Simulation summary

sinoite (disilicon dinitride oxide) by HSE06+BSE -> refractive index at 589 nm with excitons 1.895 [experiment: refractive index = 1.855 (at 589 nm, middle principal value)]
HfSnO4 in P2_1/m, no. 11 by HSE06+BSE -> refractive index at 589 nm with excitons 2.220
BaHBrCl in Pm, no. 6, external pressure of 4 GPa by HSE06+BSE -> refractive index at 589 nm with excitons 2.003
ilmenite-type zinc tin trioxide by G0W0+BSE -> refractive index at 589 nm with excitons 2.037